When rhombohedral AlMo3TaW3 [R3] (at the lattice parameters of TaNb3Mo3Al) is calculated with HSE06 hybrid DFT, the computed E_g is 0.00 eV.
When monoclinic CdSeTe2Zn2 [P2] is calculated with DFT (PBEsol), the Debye temperature from elastic constants is 225.3 K.
We ran GFN1-xTB (tight binding) on rhombohedral Pb3Se2Te2Zn [R-3m] and found that its elastic modulus C44 is 18.99 GPa, its VRH Poisson's ratio is 0.416, its polycrystalline longitudinal sound velocity is 3.280 km s⁻¹, its transverse wave speed c_T in a polycrystalline solid is 1.246 km s⁻¹ and its Debye temperature from elastic constants is 140.3 K.
When VWN [P31m] is calculated with HSEsol, the computed E_g is 0.00 eV.
We ran DFT (PBEsol) on L12 Pd3Sn (under biaxial strain of +1.5% in the (111) plane) and found that its mean atomic volume is 16.0 Å³ per atom. Measurements on unstrained Pd3Sn (Pm-3m) find a volume of 15.61 Å³/atom (diffraction).
When WRh2Al [P4/mmm] is calculated with r2SCAN meta-GGA, the Drude plasma energy ħω_p averaged over directions is 5.356 eV, the ω_p (basal plane) is 5.392 eV, the ω_p ∥ c is 5.282 eV, the direction-averaged resistivity scaling figure of merit (ρ_0λ) is 13.94 10⁻¹⁶ Ω m², the in-plane ρλ product is 13.47 10⁻¹⁶ Ω m² and the out-of-plane (c-axis) ρλ product is 14.99 10⁻¹⁶ Ω m².
When rhombohedral BaCoF6 [R-3m] is calculated with r2SCAN+rVV10, the mean atomic volume is 13.7 Å³ per atom.
We ran AM05 on Na2LiRhH6 [P-3m1] (+0.8% biaxial strain in the (0001) plane) and found that its mean atomic volume is 12.0 Å³ per atom.
When In2Al3N4As [R3m] is calculated with HSE06 hybrid DFT, the computed E_g is 0.00 eV.
We ran PET-MAD-S 1.6 (machine-learned potential) on tetragonal Ag2F2Pb2SeTe [P4mm] (remark: without LO-TO splitting) and found that its top zone-centre optical mode is 241 cm^-1.
We ran DFT (PBEsol) on monoclinic tungsten diphosphide [C2/m] (applied [100]–[010] shear of +1.8%) and found that its electronic density of states near the Fermi level (within about 0.2 eV) is 0.274 states/eV per atom, its Drude plasma energy ħω_p averaged over directions is 2.811 eV, its direction-averaged resistivity scaling figure of merit (ρ_0λ) is 27.87 10⁻¹⁶ Ω m², its E(ε) − E(0) is 1.746 meV atom⁻¹ and its τ_shear is 2.153 GPa.
We ran WC on Cu3Si [Cmmm] and found that its electronic density of states near the Fermi level (within about 0.2 eV) is 0.269 states/eV per atom and its average Fermi velocity is 9.266 10⁵ m/s.